1. Cr4 V9 in R-3m, no. 166: PET-OMat-S (machine-learned potential) K_0 176 GPa
2. Cu2 Ni7 in P-62m, no. 189: r2SCAN meta-GGA (remark: doubtful) K_0 196 GPa
3. FePd2Ni in I4/mmm: PET-OMat-S (machine-learned potential) K_0 137 GPa
4. LaGa2 in Fd-3m: DFT (PBEsol) K_0 74 GPa
5. Ca1 H2 O2 in P-3m1, no. 164: r2SCAN+rVV10 K_0 43 GPa [lab value: bulk modulus = 31.6 GPa (single crystal, Brillouin scattering)]
6. CTi2 in P-3m1, on the lattice of CV2: r2SCAN meta-GGA K_0 290 GPa
7. Ru4 V5 W1 in P4/mmm, no. 123: r2SCAN meta-GGA K_0 269 GPa
8. W2Ir3Co3 in P-6m2: PET-OMat-S (machine-learned potential) K_0 297 GPa